Computed values

HSE06 hybrid DFT predicts that double perovskite Cs₂TlAgBr₆ has a formation energy of -1.14 eV per atom.
As measured, HoIr (Pm-3m) has a formation enthalpy of -161 kJ/mol, or -0.836 eV/atom (298 K, high temperature calorimetry). GGA-PBE predicts that HoIr (Pm3̄m) has a formation energy of -0.84 eV per atom.
GGA-PBEsol gives manganese bromide (MnBr₂) (P3̄m1) a mean atomic volume of 26.9 Å³ per atom.
When LaVO4 (P21/c) is measured, b = 7.281, c = 6.722 Å (monoclinic (monazite type), powder, P21/n setting, XRD reference data, on the paper's own axes). revPBE gives monazite-type lanthanum vanadate an a-axis length of 6.809 Å, a b-axis lattice constant of 7.396 Å, a c-axis length of 8.548 Å and a β angle of 125.36 °.